Calculated properties

At the DFT-PBEsol level, MgSc$_{2}$Ga$_{2}$ [P4/mbm] shows a lattice parameter a of 7.174 Å and a unit-cell parameter c of 3.769 Å. As measured, it has a = 7.158, c = 3.917 Å (293 K, diffraction).